Compound	Symmetry	Case	Method	Remark	Result	lab value
Zn25Fe2Se27	Imm2	close pair	HISS	-	theoretical max. energy gap near EF 2.798 eV; theoretical HOMO-LUMO gap 2.798 eV; total magnetic moment per cell 8 μ_B; maximum local spin moment 3.589 μ_B	-
rhombohedral B4PAsSb2	R3m	-	r2SCAN	-	theoretical band gap 0.7 eV	-
monoclinic Y3Pt2Zn9	C2/m	neutral V_Y center (next to 4 Pt and 12 Zn), 28-atom cell, chemical potentials of the pure elements	r2SCAN	-	formation energy E_f 3.0 eV	-
tetragonal CoNi2Zn	I4/mmm	-	MACE-MPA-0 (machine-learned potential)	without LO-TO splitting	highest Γ-point phonon frequency 253 1/cm	-
orthorhombic ordered ScP0.25As0.25Sb0.5	Imma	-	r2SCAN	-	enthalpy of formation -1.3 eV per atom	-
Ag3In	Pmmn	-	PBEsol	-	N(E) within ~0.2 eV of EF 0.306 states/eV per atom	-
trigonal ordered W0.75Mo0.25Se0.75Te1.25	P3m1	-	RS-DDH	-	theoretical max. energy gap near EF 0.822 eV; theoretical HOMO-LUMO gap 0.822 eV	-
TaCu3Zn2	P4/mmm	neutral H interstitial, 24-atom cell, from the pure elements	mBEEF	doubtful: it includes the strain energy of another functional's geometry	formation energy E_f 0.0 eV	-
scheelite-type lutetium vanadate	I4_1/a	(101)-oriented surface, 9.0 Å thick layer	HSE06	-	mean nearest-neighbour distance 1.779 angstrom; z_max − z_min of the slab's atomic positions 8.158 angstrom; shortest interatomic distance d_min 1.658 angstrom	-
diamond cubic elemental silicon	-	Pb_Si center, 1 out of 54	HSE06	doubtful: the k-mesh, or the interpolation on it, may be too coarse	theoretical max. energy gap near EF 1.210 eV; theoretical HOMO-LUMO gap 1.210 eV	undoped Si (diamond cubic, Fd-3m): band gap = 1.1 eV
monoclinic MnFe2Pt8	C2/m	(001)-oriented surface, 11.8 Å thick layer	HSE06	-	work function Φ 4.9 eV	-
orthorhombic Zr2Ti3C4N	Immm	-	r2SCAN	-	density 5.734 g cm⁻³; mean nearest-neighbour distance 2.212 angstrom; cell parameter a 3.163 angstrom; b-axis lattice constant 4.502 angstrom; c-axis length 15.78 angstrom; average distance from Ti to its 6 nearest neighbors 2.229 angstrom	-
triclinic ordered In0.75Ga0.25P0.25Sb0.75	P1	-	PBEsol	-	theoretical HOMO-LUMO gap 0.000 eV	-
orthorhombic Ag5Al	Cmmm	(010)-oriented surface, 6.0 Å thick layer	r2SCAN	doubtful	work function Φ 4.3 eV	-
RhSn4	Ccce	(010) surface, 11.5 Å film	r2SCAN	-	mean nearest-neighbour distance 2.725 angstrom; z_max − z_min of the slab's atomic positions 8.883 angstrom; shortest interatomic distance d_min 2.681 angstrom	-
orthorhombic La3Ga3Ge	Imm2	-	PBEsol	-	wavenumber of the lowest-lying optical phonon at the Brillouin zone centre (negative if imaginary) 54.13 1/cm	-
delafossite copper indium oxide	R-3m	Ru_In center, 1 out of 7	PBEsol	-	total magnetic moment per cell 1.074 μ_B; maximum local spin moment 0.839 μ_B	-
tetragonal MgMnSn	P4/nmm	Cd_Mg center, 1 out of 8	LDA	-	N(E) within ~0.4 eV of EF 0.801 states/eV per atom; spin polarisation of the electronic states near the Fermi level -26.94 %; total magnetic moment per cell 24.41 μ_B; maximum local spin moment 3.101 μ_B	-
tetragonal Cs2GeBr5I	I4mm	-	PBEsol	-	enthalpy of formation -1.3 eV per atom	-
monoclinic YTlP2Se6	P2_1	neutral P_Se center (site 6 of 6), 40-atom cell, chemical potentials of the pure elements	r²SCAN+SOC	doubtful: it includes the strain energy of another functional's geometry	formation energy E_f 2.1 eV	-
rhombohedral ordered BaPd3Ga0.5Al0.5	R-3	-	HSE06	-	theoretical band gap 0.0 eV	-
hexagonal Sc3As2Te	P6_3/mmc	neutral Te_Sc center (next to 3 As and 3 Te), periodic cell with 48 atoms	r2SCAN	-	mean radial shift ⟨Δr⟩ of the defect's first neighbours (negative if inward) 0.164 angstrom; maximum host-atom displacement 0.328 angstrom	-
monoclinic Ni2VPO7	Cm	-	GW (G0W0@r²SCAN)	-	theoretical max. energy gap near EF 3.523 eV; theoretical HOMO-LUMO gap 3.523 eV	-
TiNbMoGa	P4mm	Pb substituting for Ga, 1 in 8	rev-vdW-DF2	doubtful: it includes the strain energy of another functional's geometry	substitutional energy 2.0 eV	-
GeSeTe	P3m1	sheet, 4 layers	LDA	-	theoretical band gap 0.0 eV	-
monoclinic WMoVSe6	Cm	two-dimensional (2D) nanosheet, 2 monolayers	rVV10	-	magnetization M 0.1 Bohr magnetons per atom	-
hexagonal CoNiAs	P-62m	neutral V_Co center, periodic cell with 27 atoms	HSE06	-	N(E) within ~0.4 eV of EF 0.271 states/eV per atom	-
hexagonal trinickel carbide	P6_322	(11-20)-oriented surface, 6.8 Å thick layer	r2SCAN	-	work function Φ 4.6 eV	-
tetragonal CaMgBi	I4/mmm	(100)-oriented surface, 6.8 Å thick layer	PBEsol	doubtful	N(E) within ~0.2 eV of EF 0.458 states/eV per atom	-
B13C2	R-3m	N substituting for B (next to 6 B), 7.69% N	PBEsol	-	N(E) within ~0.4 eV of EF 0.073 states/eV per atom	-
monoclinic ZrSnPtSe4S2	Cm	-	r²SCAN+rVV10	-	average distance from S to its 3 nearest neighbors 2.525 angstrom; average distance from Se to its 3 nearest neighbors 2.646 angstrom	-
TeO3	C2/m	sheet, 2 layers	rVV10	-	energy of cleavage 0.3 J/m2	-